Simulation summary

ordered Sn<sub>0.25</sub>Si<sub>0.75</sub> (#156); MS2; calculated band gap 0.29 eV
CuInTe2 (P3m1), (11-20) surface, 4.4 Å film; RPBE; electron affinity 3.64 eV
Ta (#229), (1 1 0) surface, slab thickness = 11.6 Å; GGA-PBEsol; surface energy 2.59 J/m² [experiment: Ta (bcc, Im-3m): mean surface energy 2.9 J/m² (value for 0 K)]
pyrite-type ZnSe<sub>2</sub>, I<sub>Se</sub> defect, sublattice concentration 1/16; HSE06@PBE; calculated widest gap near the Fermi level 0.863 eV; calculated gap between filled and empty levels 0.863 eV; net spin moment of the cell 0.999 μB; largest spin moment on one atom 0.242 μB
YScN2 (C2/m); GGA-PBEsol; lattice constant a 10.94 Å; lattice constant b 3.303 Å; lattice constant c 5.737 Å; density 5.266 g/cm³; mean distance to the nearest neighbour 2.282 Å; β of the conventional cell 100.1 °
S3 Se3 Ti2 Zr1 (#156), As<sub>Se</sub> defect (site 1 of 3), 16.7% As substitution; LDA; density of states within about 0.4 eV of the Fermi level 0.351 states/eV per atom
Cu6Zn (R-3m), (11-20) surface, 3.8 Å film; GGA-PBEsol; calculated band gap 0.00 eV
Mn1 Nb1 (#166), (10-10) surface, slab thickness = 5.2 Å; LDA (remark: doubtful: it includes the strain energy of another functional's geometry); surface energy 2.11 J/m²
Nb1 O4 Ru1 (#65); optB88-vdW; density of states within about 0.2 eV of the Fermi level 0.662 states/eV per atom
Ta1 W2 (#164), (10-10) surface, slab thickness = 7.9 Å; EAM (force field); surface energy 2.82 J/m²
As2 Ga1 In2 Sb1 (#156); GGA-PBEsol; density of states within about 0.4 eV of the Fermi level 0.090 states/eV per atom
Te1 Zn1 (#181), (10-10) surface, slab thickness = 9.9 Å; GGA-PBE (remark: doubtful: it includes the strain energy of another functional's geometry); surface energy 0.32 J/m² [experiment: Te1 Zn1 (F-43m): surface energy 0.56 J/m² ((110) face, fracture energy, fracture experiments)]
In1 O3 Sc1 (#12), (0 0 1) surface, slab thickness = 6.6 Å; GGA-PBE; ionization potential 6.53 eV
Ga1 Se2 Tl1 (#140); GGA-PBE; density 6.497 g/cm³; mean distance to the nearest neighbour 2.668 Å; lattice constant a 8.224 Å; lattice constant c 6.531 Å; mean distance from Ga to its 4 nearest neighbours 2.470 Å [experiment: density 6.72 g/cm³ (TlSe type, high-pressure form II, directly measured density), a = 8.053, c = 6.417 Å]
Al2 Cu1 Ir1 (#186), (10-10) surface, slab thickness = 3.6 Å; GGA-PBEsol; density of states within about 0.2 eV of the Fermi level 0.515 states/eV per atom
As2 Ba1 Mn2 (#139), La<sub>Ba</sub> defect, sublattice concentration 1/5; r²SCAN (remark: doubtful: it includes the strain energy of another functional's geometry); substitution energy 0.85 eV